Within r²SCAN, a neutral tantalum antisite on the copper site (TaCu) in TiTaCu2Ge4 (space group P4mm) (32-atom cell) is found to have an average outward displacement of the defect's nearest neighbors of 0.079 Å and a largest atomic shift in the host crystal of 0.095 Å.
Within LDA, layered perovskite NaLaTiO4 is found to have a calculated largest Eg near the Fermi energy of 2.463 eV and a calculated occupied-unoccupied gap of 2.463 eV.
Within r²SCAN+SOC, the (110) facet of Ir2ZnAl (space group Fm-3m) (10.6 Å film) is found to have a γ_surf of 2.3 J/m².
A substitutional silicon impurity at the tungsten site (SiW) in WO3 (space group P4/nmm) (1 in 8) was studied in r²SCAN, where its net spin magnetisation per cell equals 1.99 Bohr magnetons and its maximum local spin moment equals 1.074 Bohr magnetons.
Within r²SCAN, Hf3Rh4In (space group R-3m) is found to have an average DOS within approximately ±0.4 eV of the Fermi level of 0.653 states/eV per atom.
Y3Pd3Ag2 (space group P63/mcm) was studied in r²SCAN, where its wavenumber of the lowest-lying optical phonon at the Brillouin zone centre (negative if imaginary) equals 33.67 cm^-1.
The (100) facet of GaB2As2Sb (space group Imm2) (3.5 Å film) was studied in mBEEF (remark: doubtful: it includes the strain energy of another functional's geometry), where its γ_surf equals 0.6 J/m².
SnSi2Ge3 (space group Cmc21) was studied in r²SCAN, where its V/N equals 24 Å^3/atom.
Cs2AgCl (space group Cmcm) was studied in PBEsol (remark: without LO-TO splitting), where its highest phonon wavenumber at q = 0 (without LO–TO splitting) equals 136 cm^-1.
Within r²SCAN, the (100) facet of Ca2MgRh2 (space group P4/mbm) (13.9 Å film) is found to have a γ_surf of 1.1 J/m².
Within r²SCAN, CaRhGeSi2 (space group I4mm) is found to have an E_form of -0.6 eV atom⁻¹.
A sheet of ZnMoF6 (space group C2/m) (1 layer) was studied in r²SCAN+rVV10, where its cleaving energy equals 0.3 J/m².
The (001) surface of Ag8Cu (space group P-1) (18.3 Å film) was studied in HSE06, where its calculated band gap equals 0.0 eV.
Within r²SCAN+rVV10, Be substituting for Si in Si (space group Ia-3) (1 in 64) is found to have an energy of substitution of 1.4 eV.
Within r²SCAN, a substitutional tin impurity at the arsenic site (SnAs) in In3AlN3As (space group P3m1) (1 in 4) is found to have an average DOS within approximately ±0.4 eV of the Fermi level of 0.110 states/eV per atom.
A substitutional vanadium impurity at the cadmium site in CdCN2 (space group R-3m) (25% V) was studied in r²SCAN+SOC (remark: doubtful), where its calculated largest Eg near the Fermi energy equals 1.238 eV.
Within optPBE-vdW, InAl2As3 (space group P1) is found to have a calculated largest Eg near the Fermi energy of 0.946 eV and a calculated occupied-unoccupied gap of 0.946 eV.
Ta2Al (space group I4/mcm) was studied in r²SCAN, where its average DOS within approximately ±0.2 eV of the Fermi level equals 0.540 states/eV per atom.
The (001) facet of CaRu4Sn6 (space group I-42m) (14.7 Å film) was studied in rMS-RPBEl (remark: doubtful: it includes the strain energy of another functional's geometry), where its γ_surf equals 1.4 J/m².
Within r²SCAN, the (100) facet of Cs2TlCl5 (space group I4mm) (19.3 Å film) is found to have an electron affinity (EA) of 4.9 eV.
The (11-20) surface of Cs4HgP2 (space group R-3m) (9.2 Å film) was studied in PBEsol, where its electron affinity (EA) equals 2.0 eV.
In the lab, bulk PbSe0.5Te0.5 (alloy, Fm-3m) shows a band gap of 0.3 eV (300 K, optical gap). The (100) facet of ordered PbSe0.5Te0.5 (space group I41/amd) (15.7 Å film) was studied in HSE06, where its calculated band gap equals 1.0 eV.
Within HSE06, the (100) surface of InGa2As2Sb (space group Imm2) (8.4 Å film) is found to have an electron affinity (EA) of 3.6 eV.
ordered NbS0.5Se0.5Te (space group P3m1) was studied in HSE06+D3(BJ) (remark: doubtful: the cell's symmetry or starting geometry may have kept it from a lower structure), where its average DOS within approximately ±0.4 eV of the Fermi level equals 0.534 states/eV per atom.
Within r²SCAN, a substitutional nickel impurity at the zinc site (NiZn) in orthorhombic ZnSiN2 (space group Pna21) (1 in 8) is found to have a net spin magnetisation per cell of 2 Bohr magnetons and a maximum local spin moment of 1.555 Bohr magnetons.
Within r²SCAN, a substitutional nitrogen impurity at the oxygen site (NO) in Hf6O (space group C2/m) (1 in 4) is found to have an energy of substitution of 1.8 eV.
Neutral krypton at an interstitial site (Kr(i)) in RbLiPbCl6 (space group P312) (27-atom cell, from the pure elements) was studied in r²SCAN, where its formation energy E_f equals 0.5 eV.
The (001) facet of orthorhombic YPdAl (3.8 Å film) was studied in HSE06, where its vacuum work function equals 2.8 eV.
The neutral gallium self-interstitial (Ga(i)) in La2IrPt3Ga4 (space group P-4m2) (30-atom cell, from the pure elements) was studied in HSE06 (remark: doubtful: it includes the strain energy of another functional's geometry), where its formation energy E_f equals 1.6 eV.
The (100) facet of BaCuBiAs (space group P4/nmm) (6.5 Å film) was studied in vdW-DF2, where its calculated band gap equals 0.0 eV.
A neutral N vacancy (next to 1 Cr, 4 Nb and 1 Ti) in Cr2Ti2NbN5 (space group I4mm) (50-atom cell) was studied in HSE06 (remark: not the ground state), where its maximum local spin moment equals 2.590 Bohr magnetons.
Experimentally, InAs0.50Sb0.50 (alloy, zinc blende, F-43m) has a band gap of 0.11 eV (film, 5 K, magneto-infrared transmission). A neutral Sb vacancy (site 1 of 2) in In2AsSb (space group P1) (32-atom cell) was studied in HSE06, where its calculated largest Eg near the Fermi energy equals 0.226 eV, its calculated occupied-unoccupied gap equals 0.046 eV, its net spin magnetisation per cell equals 1 Bohr magnetons and its maximum local spin moment equals 0.164 Bohr magnetons.